Calculated properties

Formula & Symmetry & System & Method & Remark & Cell volume per atom [Å^3/atom] & measured \\
\hline
monoclinic Mg$_2$SnSiO$_6$ & No. 8 & - & PBE & - & 11.2 & - \\
trigonal HgZn$_5$S$_3$Se$_3$ & No. 156 & - & Stillinger-Weber (force field) & - & 22.3 & - \\
hexagonal Pt$_4$GeSi & No. 187 & - & r2SCAN & - & 15.4 & - \\
monoclinic Co$_2$PdMn & No. 11 & - & MACE-MPA-0 (machine-learned potential) & - & 12.7 & - \\
trigonal SnSeS & No. 164 & - & PBE+D3(BJ) & - & 22.7 & - \\
Mg14SnSb & Amm2 & -1.2% biaxial strain in the (001) plane & PBEsol & - & 22.4 & - \\
tetragonal Zn$_6$S$_3$Se$_2$Te & No. 123 & - & SevenNet-l3i5 (machine-learned potential) & - & 19.0 & - \\
tetragonal CeNi$_2$Ga$_2$ & No. 139 & - & PBEsol & - & 16.3 & - \\
orthorhombic K$_2$TaVO$_6$ & No. 38 & biaxial ε$_∥$ = -0.75%, (001) plane & PET-OMAD-S (machine-learned potential) & - & 12.1 & - \\
orthorhombic PdNiSi$_2$ & No. 31 & biaxial ε$_∥$ = -3%, (100) plane & PET-MAD-S 1.6 (machine-learned potential) & - & 13.2 & - \\
hexagonal NbMo$_2$N$_3$ & No. 194 & - & PET-MAD-S 1.6 (machine-learned potential) & - & 10.3 & - \\
zinc-blende SnC & No. 216 & - & PBE & - & 16.5 & - \\
orthorhombic Ga$_2$TeSe & No. 69 & biaxial ε$_∥$ = +0.5%, (001) plane & PBE & - & 26.8 & - \\
Zr4Co7Ge6 & Im-3m & +2.4% biaxial strain in the (111) plane & PBE & - & 14.9 & - \\
orthorhombic Zn$_2$SSe & No. 24 & - & Stillinger-Weber (force field) & - & 21.5 & - \\
rhombohedral MoSnN$_2$ & No. 166 & 7.5 GPa & PBE & - & 12.5 & - \\
monoclinic Ca$_5$Fe$_4$NO$_{13}$ & No. 6 & - & PBE+U & - & 12.5 & - \\
wurtzite InAs & P63mc & - & PET-OMat-S (machine-learned potential) & - & 29.7 & InAs (F-43m): volume = 27.79 Å³/atom (diffraction) \\
tetragonal ScInN$_2$ & No. 123 & uniaxial strain ε = -3% along [110] & r2SCAN & - & 12.0 & - \\
hexagonal ZnSiN$_2$ & No. 187 & - & PBE+D3(BJ) & - & 11.5 & - \\
Sn2O3 & P21/c & - & PBE & - & 14.5 & - \\
monoclinic Al$_2$GaP$_3$ & No. 9 & - & PBE & - & 21.1 & - \\
cubic NaAlGe & No. 216 & - & MACE-MPA-0 (machine-learned potential) & - & 21.7 & NaAlGe (P4/nmm): volume = 21.46 Å³/atom (diffraction) \\
hexagonal MoSnS$_4$ & No. 187 & - & r²SCAN+D3(BJ) & - & 20.1 & - \\
tetragonal Au$_3$PTe$_4$ & No. 121 & - & r2SCAN & - & 29.6 & - \\
monoclinic Rb$_2$Cs$_2$Se$_3$S$_3$ & No. 8 & - & PW91 & - & 35.7 & - \\
galena (PbS) & Fm-3m & - & PBE & - & 27.1 & volume = 25.86 Å³/atom (120 K, diffraction) \\
tetragonal Hf$_3$ZrO$_8$ & No. 115 & - & LDA & - & 10.6 & - \\
tetragonal SrFeNO$_2$ & No. 123 & 2.5 GPa & SevenNet-l3i5 (machine-learned potential) & - & 11.7 & - \\
trigonal ScGa$_2$N$_3$ & No. 156 & - & PET-OMAD-S (machine-learned potential) & - & 12.3 & - \\
rock-salt LaSe & - & - & PET-OMAD-S (machine-learned potential) & - & 27.3 & volume = 27.65 Å³/atom (diffraction) \\
orthorhombic MnPtTe$_2$ & No. 51 & uniaxial strain ε = -1% along [100] & r2SCAN & doubtful: it relaxed to a cell whose proportions differ from the given one's by over 8% & 22.7 & - \\